LiPdSn2 (Fm-3m) | WC | c44: 19.15 GPa | ν_VRH: 0.418 | aggregate compressional wave velocity VP: 3.567 km/s | aggregate shear-wave velocity VS: 1.339 km/s | Debye characteristic temperature from elastic data: 169.5 K
BaZnOSe (Pm), -1.5% biaxial strain in the (001) plane | HSE03 | calculated smallest valence-to-conduction band gap at the same k-point: 1.633 eV
hexagonal HfB2, at 12 GPa | MS2 | average volume per atom: 9.4 Å³ per atom; vs experiment: HfB2 (P6/mmm) at ambient pressure: volume 9.90 Å³/atom (diffraction)
LaYAl2O6 (R32), -1.5% biaxial strain in the (0001) plane, other dimensions held | DFT-PBE | softest optical mode frequency at q = 0 (negative if unstable): -94.78 cm⁻¹ | direction-averaged optical dielectric constant: 4.468 | polarization-averaged long-wavelength refractive index: 2.114 | extraordinary minus ordinary refractive index: -0.031
ordered Cd0.5Zn0.5Te (P3m1) | DFT-PBEsol | lattice parameter a: 4.419 Å | c lattice constant: 21.98 Å | theoretical density: 5.802 g/cm^3 | mean nearest-neighbour distance: 2.696 Å
HfZr4CN4 (R-3m), +1% biaxial strain in the (11-20) plane | DFT (LDA) | c lattice constant: 39.74 Å | theoretical density: 8.549 g/cm^3 | mean nearest-neighbour distance: 2.261 Å | shortest bond length from Zr to its first coordination sphere: 2.262 Å | longest Zr–neighbour distance in the first coordination sphere: 2.328 Å | relative change in the (11-20) interplanar spacing: -0.660 %
Ge3Sc2Se3Te3 (C2/m) | SevenNet-l3i5 (machine-learned potential) | average volume per atom: 25.6 Å³ per atom
Sn4HfGe3 (P3m1) | SevenNet-l3i5 (machine-learned potential) | softest optical mode frequency at q = 0 (negative if unstable): 18.11 cm⁻¹
Ba3ZrTi2O9 (Cmm2), at 7.5 GPa | DFT-PBEsol | average volume per atom: 12.9 Å³ per atom
TiCr2 (P63/mmc), on the lattice of HfCr2 | BLYP | DOS within ~0.4 eV of EF: 0.936 states/eV per atom
ZnZr2NiIn (Cmmm), at 5 GPa | DFT-PBE | longest Zr–neighbour distance in the first coordination sphere: 2.798 Å | volumetric change: -4.026 %
Sn2SSeTe2 (P3m1) | DFT-PBEsol | DOS within ~0.2 eV of EF: 0.537 states/eV per atom